Crystal, Symmetry, Method, Result, expt.
Th₄Pt₂Cd₃ intermetallic, Cmmm, DFT-PBEsol, cell volume per atom 25.7 Å³/atom, -
CoB (cobalt monoboride), Pnma, DFT-r2SCAN, cell volume per atom 7.5 Å³/atom, volume 7.86 Å³/atom (diffraction)
Ba2AgTeO6, I4/m, DFT-r2SCAN, computed bandgap energy 0.46 eV, -
calcium cadmium hydride (Ca₃Cd₃H₂), P4mm, DFT-r2SCAN, cell volume per atom 21.5 Å³/atom, -